Ag2As2S3Se3 (Cm)
functional: PET-OMat-S (machine-learned potential)
maximum phonon frequency at Γ (simulation cell): 401.8 cm-1

scandium aluminum indium nitride (Sc8AlInN10) (P2/m)
functional: HSE03
remark: doubtful: it includes the strain energy of another functional's geometry
E_mix (ref. Sc4InN5 and Sc4AlN5, both R-3m): 12.35 meV per atom

CsNiCl3-type cesium cadmium tribromide
functional: GGA-PBEsol
lattice constant a: 7.619 angstrom
lattice constant c: 6.705 angstrom
crystallographic density Dx: 4.779 g/cm³
mean nearest-neighbor separation: 2.977 angstrom
average nearest-neighbor distance around Cd (CN = 6): 2.769 angstrom
measured: a = 7.681, c = 6.726 Å, density 4.77 g/cm³ (hexagonal)

berndtite (stannic sulfide) (P-3m1), sheet, 4-layer stack
functional: PBE+D3(BJ)
mean nearest-neighbor separation: 2.583 angstrom
vertical height h between the lowest and highest atoms: 20.43 angstrom
mean interlayer distance: 5.822 angstrom

Fe9In2GeC3 (P-3m1)
functional: RPBE
remark: doubtful: it includes the strain energy of another functional's geometry
E_mix (ref. Fe3InC and Fe3GeC, both Pm-3m): 1.092 meV per atom

ordered CdAs1.5P0.5 (C2)
functional: GGA-PBEsol
crystallographic density Dx: 5.591 g/cm³
mean nearest-neighbor separation: 2.433 angstrom
lattice constant a: 8.967 angstrom
b lattice parameter: 8.009 angstrom
lattice constant c: 4.605 angstrom
lattice angle β of the conventional cell: 120.3 °

ordered In0.5Ga0.5N (P-4m2), neutral V_In defect, 32 atoms per supercell
functional: GGA-PBEsol
total magnetization of the cell: 3 μ_B
maximum local spin moment: 0.423 μ_B

tungsten molybdenum rhenium sulfide (WMo2ReS8) (Pmm2), neutral V_S defect (next to 1 Mo and 2 W), 24 atoms per supercell, pure elements as reference
functional: rev-vdW-DF2
ΔEf: 3.31 eV

Ti7CrCN3 (C2)
functional: SCAN
D(E) averaged from about 0.4 eV below to about 0.4 eV above EF: 0.505 states/eV per atom

A-type lutetium sesquioxide, (0001) surface plane, 17.2 Å thin film
functional: GGA-PBE
remark: doubtful: it includes the strain energy of another functional's geometry
surface formation energy: 0.61 J/m²

Ti5NiBPb2 (Amm2)
functional: MS2
D(E) averaged from about 0.4 eV below to about 0.4 eV above EF: 0.870 states/eV per atom
spin polarisation of the electronic states near the Fermi level: -9.31 %
maximum local spin moment: 0.518 μ_B

Rh-Ni-Al compound RhNi2Al3 (C2/m), (001) surface plane, 18.7 Å thin film
functional: GGA-PBE
remark: doubtful: it includes the strain energy of another functional's geometry
surface formation energy: 1.47 J/m²

Ag-In compound Ag7In3 (P3m1), Sn_In defect (site 3 of 3), 11.1% Sn-doped
functional: PBE+D3
remark: doubtful
D(E) averaged from about 0.4 eV below to about 0.4 eV above EF: 0.346 states/eV per atom

hexagonal Laves phase ScOs2
functional: WC
remark: doubtful: it includes the strain energy of another functional's geometry
formation energy: -0.37 eV per atom

ordered Mg0.6Zn0.4O (C2/m)
functional: r2SCAN meta-GGA
volume: 9.5 A^3/atom

wurtzite Si0.5Ge0.5 (P63mc), (10-10) surface plane, 10.3 Å film with H-terminated surfaces
functional: GGA-PBE
EA: 3.59 eV

Y4InN5 (Immm)
functional: GGA-PBEsol
formation energy: -1.45 eV per atom

tantalum niobium nitride (Ta5NbN6) (P-62m), (10-10) surface plane, 13.5 Å thin film
functional: GGA-PBE
D(E) averaged from about 0.2 eV below to about 0.2 eV above EF: 0.360 states/eV per atom

α-quartz germanium(IV) oxide (P3221), neutral V_Ge defect, 27 atoms per supercell
functional: HSE06@PBE
remark: doubtful
calculated widest band gap in the vicinity of the Fermi level: 2.277 eV
measured: undoped GeO2 (hexagonal, quartz type, P3121): band gap 6.6 eV

Ta-Zr-Cu compound TaZrCu (I4mm), (100) surface plane, 4.3 Å thin film
functional: GGA-PBEsol
D(E) averaged from about 0.2 eV below to about 0.2 eV above EF: 1.325 states/eV per atom

La-Cu compound LaCu2 (P6/mmm), (11-20) surface plane, 10.7 Å thin film
functional: GGA-PBEsol
mean nearest-neighbor separation: 2.630 angstrom
geometric slab thickness excluding atomic radii: 8.423 angstrom
shortest interatomic distance: 2.420 angstrom

gallium aluminum phosphide (Ga2AlP3) (I-4m2)
functional: GGA-PBEsol
maximum phonon frequency at Γ (simulation cell): 444.7 cm-1

lithium palladium oxide (Li2PdO2) (Immm), neutral V_Pd defect, 45 atoms per supercell
functional: GGA-PBE
mean outward displacement of first-shell atoms from the defect site: 0.154 angstrom
largest host-atom relaxation distance: 0.308 angstrom

chalcopyrite AgAlSe2 (I-42d)
functional: MACE-MPA-0 (machine-learned potential)
volume: 25.4 A^3/atom
measured: volume 23.83 Å³/atom (diffraction)

Rb4HCl3 (P4/mmm)
functional: PBE+D3
electron band mass: 0.51 m_e

SiO2 (Pna21)
functional: r2SCAN meta-GGA
remark: doubtful: it includes the strain energy of another functional's geometry
formation energy: -3.01 eV per atom
measured: SiO2 (alpha quartz, P3121): formation enthalpy -910.94 kJ/mol

Ge7C (P3m1)
functional: GFN1-xTB (tight binding)
D(E) averaged from about 0.4 eV below to about 0.4 eV above EF: 0.136 states/eV per atom

CuPt-ordered GaAs0.5Sb0.5, (11-20) surface plane, 8.5 Å thin film
functional: DFT-LDA
calculated bandgap energy: 0.77 eV
measured: bulk GaAs0.5Sb0.5 (alloy, F-43m): band gap 0.81 eV

HfTaTe4 (P2/m), sheet, 4 layers
functional: DFT-LDA
D(E) averaged from about 0.2 eV below to about 0.2 eV above EF: 0.516 states/eV per atom

orthorhombic palladium monogermanide, (010) surface plane, 5.4 Å thin film
functional: GGA-PBEsol
surface formation energy: 1.31 J/m²

LaTiGe2 (Cmcm)
functional: r2SCAN meta-GGA
D(E) averaged from about 0.2 eV below to about 0.2 eV above EF: 0.605 states/eV per atom

CdSnSi2O7 (C2), Bi_Si defect, substitution level 1/6
functional: GGA-PBEsol
total magnetization of the cell: 0.925 μ_B
maximum local spin moment: 0.208 μ_B